Simulation summary

According to DFT-PBEsol, B2 NiAl (space group Pm-3m) (-1.5% biaxial strain in the (001) plane) has a volume per atom of 11.7 Å³/atom. When unstrained NiAl (Pm-3m) is measured, the volume is 11.96 Å³/atom (diffraction).
According to SevenNet-0 (machine-learned potential), sodium metaniobate (NaNbO3) (space group R3m, no. 160) has a volume per atom of 13.1 Å³/atom. In experiments on NaNbO3 (Pbcm), the volume is 11.88 Å³/atom (diffraction).
At the PET-MAD-S 1.6 (machine-learned potential) level, GeSi3 (space group P3m1) shows a volume per atom of 20.8 Å³/atom.
According to EAM (force field), Co4 Ti1 W1 (space group F-43m, no. 216) (+0.75% (111) biaxial strain) has a volume per atom of 13.0 Å³/atom.
At the DFT-PBE level, marcasite-type ruthenium ditelluride shows a volume per atom of 24.1 Å³/atom. In experiments on it, the volume is 22.66 Å³/atom (diffraction).
According to SevenNet-l3i5 (machine-learned potential), trihafnium tetranitride (Hf3N4) (space group I-43d, no. 220) has a volume per atom of 15.7 Å³/atom.
According to DFT-PBE, Hf3C2 (space group P63/mmc) has a volume per atom of 15.3 Å³/atom.
At the DFT-PBE level, Ge1 Mo1 Nb2 Si5 (space group Cm, no. 8) shows a volume per atom of 14.8 Å³/atom.
At the MACE-MPA-0 (machine-learned potential) level, C1 Hf1 N1 Zr1 (space group P2_1/m, no. 11) shows a volume per atom of 12.3 Å³/atom.
At the DFT-PBEsol level, Ge1 O6 Si2 (space group C222, no. 21) shows a volume per atom of 14.7 Å³/atom.
At the DFT-r2SCAN level, ordered In0.5Ga0.5Sb (space group P4/mmm, no. 123) shows a volume per atom of 25.7 Å³/atom.
According to LAK, Cu2O (space group Pn-3m) has a volume per atom of 13.6 Å³/atom. Experimentally, it has a volume of 12.97 Å³/atom (diffraction).
At the DFT-r2SCAN level, B2 P1 Sb1 (space group R3m, no. 160) (under 8 GPa) shows a volume per atom of 14.0 Å³/atom.
According to DFT-PBE, ordered Zn0.5Hg0.5S0.5Se0.5 (space group P3m1, no. 156) has a volume per atom of 25.2 Å³/atom.
At the PET-OMAD-S (machine-learned potential) level, As1 Nb3 P2 (space group Cm, no. 8) (Cm ordering, 50% unlike pairs) shows a volume per atom of 16.1 Å³/atom.
According to DFT-PBEsol, Al1 Cu3 In2 O6 (space group P-3m1, no. 164) has a volume per atom of 12.4 Å³/atom.
According to DFT (LDA), C1 N1 Ti1 V1 (space group R3m, no. 160) has a volume per atom of 8.9 Å³/atom.
At the DFT-PBE level, half-Heusler ScAuSn (space group F-43m, no. 216) (uniaxial strain ∥ [001]: +1.5%) shows a volume per atom of 23.1 Å³/atom. When unstrained ScAuSn (F-43m) is measured, the volume is 22.04 Å³/atom (diffraction).
According to MACE-MPA-0+D3(BJ) (machine-learned potential), ordered Ge0.25Si0.75O2 (space group P3m1, no. 156) has a volume per atom of 18.1 Å³/atom.
At the GFN1-xTB (tight binding) level, rock salt titanium(IV) carbide (under 6 GPa) shows a volume per atom of 9.6 Å³/atom. As measured, TiC (Fm-3m) at ambient pressure has a volume of 10.13 Å³/atom (diffraction).
According to PET-MAD-S 1.6 (machine-learned potential), ordered InSb0.75As0.25 (space group P-43m, no. 215) has a volume per atom of 33.2 Å³/atom.
According to vdW-DF-cx, HfTiO4 (space group I-4m2) (at 10 GPa) has a volume per atom of 12.1 Å³/atom.
At the MACE-MPA-0 (machine-learned potential) level, Co3 Fe1 Ni3 Pt1 (space group Pmm2, no. 25) (uniaxial strain ∥ [010]: -2.4%) shows a volume per atom of 11.7 Å³/atom.
According to SevenNet-l3i5 (machine-learned potential), Cr2 Mo1 N3 (space group P-62m, no. 189) (P-62m ordering, 42% unlike pairs) has a volume per atom of 8.9 Å³/atom.
At the DFT-r2SCAN level, ordered Hg0.5Zn0.5S (space group P3m1, no. 156) shows a volume per atom of 22.6 Å³/atom.
According to DFT-PBEsol, ordered In0.2Ga0.8P0.2Sb0.8 (space group R3m, no. 160) (+2% (10-10) biaxial strain) has a volume per atom of 28.7 Å³/atom.
At the DFT-r2SCAN level, MgZnHf2O6 (space group R3) (+1% biaxial strain in the (11-20) plane) shows a volume per atom of 11.5 Å³/atom.
At the WC level, C1 Hf1 Se1 Zr1 (space group R3m, no. 160) shows a volume per atom of 16.1 Å³/atom.
According to TPSS, Mg1 O6 Sn2 Te1 (space group Fm-3m, no. 225) has a volume per atom of 12.6 Å³/atom.
According to Stillinger-Weber (force field), ordered Hg0.25Cd0.75S (space group Pm, no. 6) (under 4.5 GPa) has a volume per atom of 23.3 Å³/atom.
According to DFT-PBE, Nb1 O5 Ta1 (space group Pmn2_1, no. 31) (uniaxial strain ∥ [001]: +3%) has a volume per atom of 14.4 Å³/atom.
At the rSCAN level, B2 TaMo shows a volume per atom of 16.6 Å³/atom.